Calculated properties

When La₃LuAg₄O₄ [I4mm] is calculated with SevenNet-l3i5 (machine-learned potential) (remark: without LO-TO splitting), the ω_max(Γ) is 536 cm^-1. When Ti₆ZnAs₂ [P6̄2m] is calculated with DFT-HSE06 (remark: without LO-TO splitting), the ω_max(Γ) is 335 cm^-1. When Y6In2GaP3 [C2/m] (+0.5% biaxial strain in the (010) plane) is calculated with DFT-PBEsol (remark: without LO-TO splitting), the ω_max(Γ) is 312 cm^-1. When L21 Co₂FeAl (-2.4% [001] uniaxial strain) is calculated with SevenNet-l3i5 (machine-learned potential) (remark: without LO-TO splitting), the ω_max(Γ) is 281 cm^-1. We ran DFT-r2SCAN on CdHg₃S₂Te₂ [R3m] (remark: without LO-TO splitting) and found that its ω_max(Γ) is 265 cm^-1. We ran PET-OMat-S (machine-learned potential) on WHfNbO₆ [P312] (same cell size and shape as WHfTiO₆) (remark: without LO-TO splitting) and found that its ω_max(Γ) is 694 cm^-1. When GaInS2 [R3m] is calculated with DFT-PBEsol (remark: without LO-TO splitting), the ω_max(Γ) is 272 cm^-1. We ran SevenNet-0 (machine-learned potential) on RbScS₂O₈ [P3̄m1] (remark: without LO-TO splitting) and found that its ω_max(Γ) is 1212 cm^-1. In experiments on Ge0.875Sn0.125 (alloy, diamond cubic, biaxially strained, Fd-3m), the highest zone-centre phonon is 291.1 cm⁻¹ (film, 300 K, Raman spectroscopy). We ran PET-OMAD-S (machine-learned potential) on SnGe₇ [I4̄2m] (remark: without LO-TO splitting) and found that its ω_max(Γ) is 274 cm^-1. We ran DFT-PBEsol on MgLa₂Al₇ [P4̄m2] (remark: without LO-TO splitting) and found that its ω_max(Γ) is 387 cm^-1. We ran DFT-PBEsol on V₂CuGa [P4/mmm] (remark: without LO-TO splitting) and found that its ω_max(Γ) is 298 cm^-1. We ran DFT-HSE06 on Ni₂AgGa [I4/mmm] (remark: without LO-TO splitting) and found that its ω_max(Γ) is 244 cm^-1.